tetragonal LaNi₂Ge₂ (I4/mmm)
functional: DFT-LDA
density of states within about 0.2 eV of the Fermi level: 0.811 states/eV per atom

monoclinic Ta₅Cr (C2/m), +2% uniaxial strain along [001], other dimensions held
functional: r2SCAN meta-GGA
calculated band gap: 0.0 eV

orthorhombic Cs₃RbCl₄ (Cmmm)
functional: DFT (PBEsol)
energy of formation: -2.0 eV/atom

monoclinic BaSrPb₄As₄ (P2/m)
functional: r²SCAN+rVV10
lowest optical phonon at the zone centre (negative if imaginary): 44.03 cm⁻¹

tetragonal BaYSe₂F (P4/mmm)
functional: BEEF-vdW
mean electron mass: 0.37 m_e

rhombohedral In₅Al₃N₄Sb₄ (R3m)
functional: r2SCAN meta-GGA
density: 5.792 g/cm³
mean distance to the nearest neighbour: 2.328 Å
lattice constant a: 3.484 Å
lattice constant c: 98.03 Å
mean distance from the N site to its 4 nearest neighbours: 2.108 Å

tetragonal Mg₂CdHgSe₄ (I4̄)
functional: AM05
mean electron mass: 0.13 m_e

trigonal HfMo₃C₂N₂ (P3̄m1)
functional: MACE-MPA-0 (machine-learned potential)
bulk modulus: 314 GPa

orthorhombic PtAsTe (Pmn2₁)
functional: MACE-MPA-0 (machine-learned potential)
lowest optical phonon at the zone centre (negative if imaginary): 63.43 cm⁻¹

orthorhombic Mo₄Rh₃Pt (Fmm2)
functional: DFT (PBEsol)
elastic Debye temperature: 491.8 K

rhombohedral CaCd₂Zn₂Te₅ (R3m), -0.75% uniaxial strain along [0001]
functional: r2SCAN meta-GGA
remark: without LO-TO splitting
top optical phonon: 234 cm-1

monoclinic RhClIBr (C2)
functional: SCAN+rVV10
mean electron mass: 1.15 m_e

cubic VF₃ (vanadium trifluoride) (Pm3̄m)
functional: MS1
volume: 15 Å³/atom
expt.: VF3 (R-3c): volume = 12.95 Å³/atom (diffraction)

1T-TiTe2 (P-3m1), +3% shear strain between [1-100] and [0001]
functional: rVV10
density of states within about 0.2 eV of the Fermi level: 0.521 states/eV per atom
mean Fermi velocity: 3.698 10⁵ m/s
energy relative to the unstrained cell: 1.149 meV/atom
shear stress: 0.425 GPa

InGaAl2P2Sb2 (Pm)
functional: MGGAC
hole mass (harmonic mean over directions): 0.316 m_e

tetragonal Ca₂AgAu₄Sb₃ (P4̄m2)
functional: r2SCAN meta-GGA
volume: 24 Å³/atom

ZrS2Br2 (C2/m), +1% biaxial strain in the (001) plane
functional: rVV10
lowest optical phonon at the zone centre (negative if imaginary): 58.52 cm⁻¹

orthorhombic Ca₂Co₂BSi (Immm), -2% biaxial strain in the (100) plane
functional: PET-OMAD-S (machine-learned potential)
lowest optical phonon at the zone centre (negative if imaginary): 99.37 cm⁻¹

orthorhombic Ti₅Ga (Cmmm)
functional: SevenNet-0 (machine-learned potential)
remark: doubtful: it relaxed to a cell whose proportions differ from the given one's by over 8%
bulk modulus: 116 GPa

triclinic MgZn₅S₂Se₂Te₂ (P1)
functional: r2SCAN meta-GGA
remark: doubtful
hole mass (harmonic mean over directions): 0.345 m_e

monoclinic CsNa₄H₅ (C2/m)
functional: r2SCAN meta-GGA
energy of formation: -0.2 eV/atom

Cu2InGaW4O16 (C2)
functional: DFT (PBEsol)
energy of formation: -1.9 eV/atom

hexagonal TiS (titanium monosulphide) (P6₃/mmc), -3.6% uniaxial strain along [1-100]
functional: DFT (PBEsol)
volume: 14 Å³/atom
expt.: unstrained TiS (P63/mmc): volume = 15.18 Å³/atom (diffraction)

trigonal Zr₆N₂O (P3̄1m)
functional: BLYP
remark: doubtful: it includes the strain energy of another functional's geometry
energy of formation: -1.5 eV/atom

rhombohedral InAl₇As₅Bi₃ (R3m)
functional: HSE06 hybrid DFT
calculated band gap: 0.4 eV

orthorhombic RuPtAl₂ (Pmmm)
functional: DFT (PBEsol)
bulk modulus: 214 GPa

cubic AgSnSb (F4̄3m), +2.25% uniaxial strain along [001], other dimensions held
functional: PET-OMat-S+D3(BJ) (machine-learned potential)
energy relative to the unstrained cell: 3.311 meV/atom
uniaxial stress, positive in tension: 1.702 GPa

orthorhombic BiSeI (bismuth selenide iodide) (Cmc2₁)
functional: DFT-LDA
volume: 33 Å³/atom
expt.: BiSeI (Pnma): volume = 32.34 Å³/atom (293 K, diffraction)

monoclinic Zr₂FeGe (P2₁/m)
functional: r2SCAN meta-GGA
remark: without LO-TO splitting
top optical phonon: 246 cm-1

AgHS (Aem2), +0.75% biaxial strain in the (100) plane
functional: PET-OMat-S+D3(BJ) (machine-learned potential)
volume: 18 Å³/atom

MgCd3Te3S (Cm)
functional: r2SCAN meta-GGA
mean electron mass: 0.14 m_e

cubic Pd₂AgZn (Fm3̄m), at 16 GPa
functional: PET-OMAD-S (machine-learned potential)
volume: 14 Å³/atom